Computed values

With r²SCAN, we obtain for ordered Si₀.₅Ge₀.₅ [Pmma] (at p = 3 GPa) a volume of 20.6 Å³/atom.
Calculations on Lu₃Si₂N₃O₄ [I4̄m2] with PBEsol yield a formation energy of -2.30 eV/atom.
Calculations on TiBiS₂ [P6̄m2] with LDA yield a calculated band gap of 0.00 eV.
With PBEsol, we obtain for TiNb₅W₂Al₄ [I4mm] ([110], [001] shear strain component = +3.6%) (remark: without LO-TO splitting) a highest zone-center phonon frequency of 337 cm-1.
Calculations on ordered BeSe₀.₂₅S₀.₇₅ [Amm2] with PBEsol yield a highest zone-centre vibration of the computed cell of 610.8 cm⁻¹ and an energy of mixing from BeS and BeSe in the P42/mnm structure of 10.30 meV/atom.
With PET-MAD-S 1.6+D3(BJ) (machine-learned potential), we obtain for Y₄Se₃SCl₄ [Fmm2] ([100], [001] shear strain component = +2.25%) an energy relative to the unstrained cell of 0.297 meV/atom and a shear stress of 0.155 GPa.
With HSE06, we obtain for Sc₂GaN₃ [Pmmn] (remark: doubtful: it includes the strain energy of another functional's geometry) a formation energy of -1.43 eV/atom.
With PBEsol, we obtain for Zr₂CAs [R3m] (fixed Ti₂CAs cell) a resistivity from phonons at 300 K (in the basal plane) of 22.77 μΩ cm, a resistivity from phonons at 300 K (along c) of 14.24 μΩ cm, an electron-phonon coupling constant λ of 0.483 and an electrons' mean free path at 300 K of 5.571 nm.
With r²SCAN, we obtain for Sr₂AgO₂Cl [R3̄m] a volume of 22.3 Å³/atom.
Calculations on Pb₃CdSSe₃ [Imm2] with r2SCAN+rVV10 yield a mean electron effective mass of 0.42 m_e.
Calculations on SiAsS [P1̄] with GLLB-SC yield a hole mass (harmonic mean over directions) of 1.297 m_e.
Measurements on unstrained Mn3Ge (D0_22, I4/mmm) find a saturation moment per atom of 0.23 μB (298 K, composition Mn3.4Ge). With LDA, we obtain for L12 Mn₃Ge [Pm3̄m] (ε = +2.4% along [001], all other strain components zero) a net magnetic moment of 1.79 μB/atom.
Experimentally, ZrZn2 (cubic Laves, MgCu2 type, Fd-3m) has a band gap of 0 eV (a metal, no gap). With HSE06, we obtain for ZrZn₂ [P6̄2m] a calculated band gap of 0.00 eV.
In experiments on Ba2SnO4 (I4/mmm), the volume is 16.17 Å³/atom (diffraction). With TM, we obtain for Ruddlesden-Popper Ba₂SnO₄ [I4/mmm] a volume of 16.5 Å³/atom.
With LDA, we obtain for Zr3SeS [Cmcm] (remark: doubtful: it includes the strain energy of another functional's geometry) a formation energy of -1.24 eV/atom.
With revPBE0, we obtain for Cu2ZnSnS4 [I-4] (+2.4% biaxial strain in the (001) plane, other dimensions held) a calculated smallest direct gap of 1.869 eV.
With GW (G₀W₀@HSE06), we obtain for HfVF₆ [Fm3̄m] (fixed HfNbF₆ cell) a calculated band gap of 5.89 eV.
With r²SCAN, we obtain for ScSb₂SeS₃Br [Cm] a mean distance from S to its 3 nearest neighbours of 2.582 Å and a mean distance from Se to its 3 nearest neighbours of 2.694 Å.
Calculations on Sn₂As₂STe₄ [P3̄m1] with rVV10 (remark: without LO-TO splitting) yield a highest zone-center phonon frequency of 192 cm-1.
In experiments on unstrained HgTe (cubic, F-43m), the density is 8.12 g/cm³. In experiments on unstrained HgTe (zincblende, F-43m), a = 6.453 Å (300 K). With r²SCAN, we obtain for cubic HgTe [F4̄3m] (uniaxial [111] strain of +1%) a lattice constant a of 6.588 Å, a density of 7.623 g/cm³, a mean distance to the nearest neighbour of 2.852 Å, a shortest distance from Hg to its first shell of neighbours of 2.852 Å, a longest distance from Hg to its first shell of neighbours of 2.856 Å and a mean transverse strain of -0.290 %.
Calculations on Y₃Ru₂Ni [P4/mmm] (-1% biaxial strain parallel to (110)) with r²SCAN yield a lattice constant a of 3.400 Å, a lattice constant c of 9.953 Å, a density of 7.614 g/cm³, a mean distance to the nearest neighbour of 2.887 Å, a shortest distance from Y to its first shell of neighbours of 2.870 Å and a longest distance from Y to its first shell of neighbours of 2.975 Å.
With PET-MAD-S 1.6 (machine-learned potential), we obtain for AlB₃P₂Sb₂ [Cmm2] a shear modulus (Hill average) of 68.22 GPa, a Young's modulus (Hill average) of 167.5 GPa, a Poisson's ratio (Hill average) of 0.227, a Vickers hardness (empirical estimate) of 10.30 GPa, a longitudinal speed of sound in a polycrystal of 6.563 km/s and a transverse speed of sound in a polycrystal of 3.899 km/s.
With LC-ωPBE, we obtain for BaSrBiAsO₆ [R3] a calculated band gap of 7.81 eV.
Calculations on Sb₄O₂S₂TeSe [Cm] with rVV10 yield a volume of 24.9 Å³/atom.
With r2SCAN+SOC, we obtain for Ta₅NbN₆ [I4/mmm] a calculated band gap of 0.00 eV.
With r2SCAN+D3(BJ)-ATM, we obtain for anti-Ruddlesden–Popper Ca₄Bi₂O ([100], [001] shear strain component = +4.5%) an energy relative to the unstrained cell of 4.684 meV/atom and a shear stress of 1.277 GPa.
With SCAN, we obtain for CoAl₂ [Fm3̄m] a formation energy of -0.28 eV/atom.
Calculations on TaNb₂Au₆ [R3̄m] (at p = 8 GPa) with PET-MAD-S 1.6 (machine-learned potential) (remark: without LO-TO splitting) yield a highest zone-center phonon frequency of 212 cm-1.
Calculations on Ni₅SiP [P4/mmm] with BLYP yield a density of states within about 0.2 eV of the Fermi level of 0.573 states/eV per atom.
Calculations on TiNbCoSi₂ [I4̄m2] (at p = 7.5 GPa) with HSE06 yield a net magnetic moment of 0.51 μB/atom.
Calculations on Cd2SnSiP4 [I-4] (-1.2% biaxial strain in the (110) plane) with PBEsol (remark: doubtful) yield a static dielectric constant of 14.3.
With PBEsol, we obtain for CoNi₂IrAl₄ [Pmmm] (remark: without LO-TO splitting) a highest zone-center phonon frequency of 438 cm-1.